Simulation summary

Hf3Se5S, tellurium dopant on a sulfur site (TeS) in a sheet, substitution level 1/4 by PBEsol → ionization potential 5.5 eV
(111)-oriented vacancy-ordered double perovskite cesium hexachlorostannate surface, t_film = 11.9 Å by PBE+D3 → ionization potential 6.7 eV
(11-20)-oriented InAlN2 surface (P3m1), t_film = 8.3 Å by PBE → ionization potential 5.2 eV
Cr2Si2TeS5, nanosheet by WC (remark: not the ground state; doubtful) → ionization potential 5.5 eV
SO6I2 (C2/c), nanosheet, 1 ML by PBEsol → ionization potential 7.4 eV
α-tin selenide (Pnma), nanosheet, 3-layer stack by optB88-vdW → ionization potential 4.6 eV [measured: SnSe (orthorhombic (GeS-type, Pnma)): ionisation energy = 4.92 eV ((100) face, XPS secondary cut-off)]
γ-gallium selenide, nanosheet, 1 ML by HSE06@PBE → ionization potential 6.2 eV [measured: GaSe (P-6m2): ionisation energy = 5.4 eV (ultraviolet photoemission in ultrahigh vacuum)]
2H-molybdenum ditelluride, nanosheet, 1 ML by HSE06@PBE → ionization potential 5.0 eV [measured: MoTe2 (P63/mmc): ionisation energy = 4.9 eV ((0001) face, photoemission)]
(10-11)-oriented GaAlO3 surface (R-3), t_film = 8.1 Å by LDA → ionization potential 7.5 eV
(11-20)-oriented GaAlNAs surface (R3m), t_film = 3.6 Å by PBEsol → ionization potential 5.7 eV
(010)-oriented SnSi2Ge3 surface (Imm2), H-terminated 12.1 Å slab by LDA → ionization potential 4.0 eV
(110)-oriented zinc-blende aluminum arsenide surface, t_film = 4.0 Å by revPBE+D3(BJ) → ionization potential 5.5 eV [measured: AlAs (F-43m): ionisation energy = 6 eV]
(001)-oriented B1 rubidium fluoride surface, t_film = 11.2 Å by PBEsol+D3(BJ) → ionization potential 5.4 eV
(0001)-oriented hexagonal zinc metatitanate surface, t_film = 4.6 Å by HSEsol → ionization potential 7.0 eV
Al2AsSb (R3m), (11-20) surface, 8.5 Å film by PBEsol → ionization potential 5.1 eV
Cu2CdTiS4 (I-42m), (100) surface, 5.4 Å film by PBEsol → ionization potential 6.0 eV